DFT results

According to r²SCAN, Ba2SnPbO6 [P4/mmm] (at 4 GPa) has a volume of 15 Å³ per atom.
At the r²SCAN level, 6H-Ba₄Ta₂O₉ [P6₃/m, No. 176] (+1.2% biaxial strain in the (0001) plane) shows a volume of 18 Å³ per atom. As measured, unstrained Ba4Ta2O9 (P63/m) has a volume of 17.83 Å³/atom (diffraction).